crystal & symmetry & experimental value & method & bulk modulus [GPa] \\
\hline
NaZr2O2 & R-3m & - & r2SCAN & 114 \\
Sc$_{6}$GeSe$_{5}$ & C2/m, #12 & - & r2SCAN & 84 \\
ScHf$_{6}$N$_{8}$ & Fm$\bar{3}$m, #225 & - & r²SCAN+rVV10 & 259 \\
Pt$_{2}$AgAu$_{3}$ & Amm2, #38 & - & r2SCAN & 176 \\
cubic perovskite SrZrO$_{3}$ & - & SrZrO3 (Pnma): bulk modulus 157 GPa (powder, quoted from McKnight et al. and Knight and Bull) & r2SCAN & 166 \\
LiMgCd$_{2}$ZnInS$_{6}$ & P2/m, #10 & - & r²SCAN+rVV10 & 41 \\
CsSeS & P$\bar{1}$, #2 & - & LDA & 20 \\
FeB-type ThSi & - & - & r²SCAN+rVV10 & 101 \\